Simulation summary

## LiIrS2 (P-3m1)
HSE results
calculated smallest direct gap: 2.414 eV
hole mass (harmonic mean over directions): 0.810 m_e

## CuAsO4 (I-4)
r²SCAN results
calculated smallest direct gap: 1.174 eV

## dilead trioxide (Pb2O3) (P21/c), under 16 GPa
GAM results
calculated smallest direct gap: 1.242 eV

## PO2 (C2)
DSH results
calculated smallest direct gap: 6.710 eV

## KNaMg2Bi2 (P4mm)
r²SCAN results
calculated smallest direct gap: 0.719 eV

## Ba4SiGeS4Se4 (Pm), +1.5% strain along [010], no Poisson relaxation
DD-RSH-CAM results
calculated smallest direct gap: 3.908 eV

## Cs2PdH6 (Fm-3m), under 3 GPa
PBEsol+D3(BJ) results
calculated smallest direct gap: 2.947 eV

## NaIn3P2Te2 (P-4m2), -1% biaxial strain in the (001) plane
HSE results
calculated smallest direct gap: 1.242 eV
energy relative to the unstrained cell: 1.270 meV/atom
mean in-plane stress, positive in tension: -0.657 GPa

## Na2BiInS4 (P2/m), in the Na2BiInSe4 lattice
r²SCAN results
calculated smallest direct gap: 2.069 eV

## WAlO4 (C2/m), +1% isotropic strain within the (010) plane
DD-r2SCANH results
calculated smallest direct gap: 2.894 eV

## Mg2CdO3 (Cmcm), in the Mg2ZnO3 lattice
N12-SX results
calculated smallest direct gap: 5.446 eV

## aluminium monoselenide (AlSe) (R-3m)
HSE06+D3(BJ) results
calculated smallest direct gap: 2.959 eV

## Ba2ZnSeO6 (Fm-3m), +2.4% isotropic strain within the (001) plane
B1WC results
calculated smallest direct gap: 1.272 eV
energy relative to the unstrained cell: 4.827 meV/atom
mean in-plane stress, positive in tension: 2.589 GPa

## Cs2NaGaH6 (Fm-3m)
HSE results
calculated smallest direct gap: 2.543 eV

## CsVOBr3Cl (P1), on the lattice of RbVOBr3Cl
HSE results
calculated smallest direct gap: 2.162 eV

## dilithium peroxide (LiO) (P42/mnm)
RS-DDH results
calculated smallest direct gap: 8.172 eV
observed: LiO (P63/mmc): optical gap = 3.0 eV (powder, 295 K, UV/Vis diffuse reflectance)